Calculated properties

## WO3 [Pm-3m], -2.4% uniaxial strain along [111]
MACE-MPA-0 (machine-learned potential) results
V/N: 14.3 Å³ per atom
observed: unstrained WO3 (P21/c): volume 13.24 Å³/atom (diffraction)

## rocksalt lead selenide [#225], -1% biaxial strain in the (111) plane
DFT-PBEsol results
V/N: 28.1 Å³ per atom
observed: unstrained PbSe (Fm-3m): volume 28.45 Å³/atom (120 K, diffraction)

## BiSbSeTe2 [#12], -1.5% biaxial strain in the (100) plane
PET-MAD-S 1.6+D3(BJ) (machine-learned potential) results
V/N: 31.5 Å³ per atom

## Mo2Si5C7 [#160]
GFN1-xTB (tight binding) results
V/N: 12.1 Å³ per atom

## trigonal Se [P3221]
PBE+D3(BJ) results
V/N: 24.2 Å³ per atom
observed: volume 26.10 Å³/atom (diffraction)

## Ag2In3 [#12], at 1 GPa
DFT-r2SCAN results
V/N: 21.5 Å³ per atom

## MoCrO4 [#35], -1% uniaxial strain along [100]
DFT-PBE results
V/N: 10.5 Å³ per atom

## AlB2-type TaB2 [P6/mmm]
SevenNet-0 (machine-learned potential) results
V/N: 9.3 Å³ per atom
observed: volume 8.90 Å³/atom (diffraction)

## wurtzite lithium bromide [#186]
SevenNet-0+D3(BJ) (machine-learned potential) results
V/N: 24.4 Å³ per atom
observed: LiBr (Fm-3m): volume 20.81 Å³/atom (diffraction)

## Pb7Bi4Se13 [#12], +0.5% uniaxial strain along [100]
PET-OMAD-S (machine-learned potential) results
V/N: 28.6 Å³ per atom
observed: unstrained Pb7Bi4Se13 (C2/m): volume 28.80 Å³/atom (300 K, diffraction)

## zincblende indium arsenide [#216]
PBE+D3(BJ) results
V/N: 28.8 Å³ per atom
observed: volume 27.79 Å³/atom (diffraction)

## InAl2P3 [#25], -2.4% biaxial strain in the (010) plane
DFT-PBE results
V/N: 21.8 Å³ per atom

## Ti3VO8 [Cm], -0.5% biaxial strain in the (001) plane
MACE-MPA-0 (machine-learned potential) results
V/N: 12.2 Å³ per atom

## tin dioxide (SnO2) [#154]
PET-OMAD-S (machine-learned potential) results
V/N: 16.5 Å³ per atom
observed: SnO2 (P42/mnm): volume 11.91 Å³/atom (diffraction)

## gold (Au) [#229]
DFT (LDA) results
V/N: 16.6 Å³ per atom
observed: Au (Fm-3m): volume 16.88 Å³/atom (293 K, diffraction)

## Co3PtSi4 [#146]
DFT-PBE results
V/N: 11.9 Å³ per atom